Within GGA-PBE, SnSiO4 (space group C2) (-2.4% biaxial strain in the (010) plane) (remark: doubtful) is found to have a hole mass (harmonic mean over directions) of 2.497 m_e.

Experimentally, H2O (I41/amd) has a volume of 6.20 Å³/atom (diffraction). Within revPBE+D3, ice VIII (H2O) is found to have a volume of 6 Å³/atom.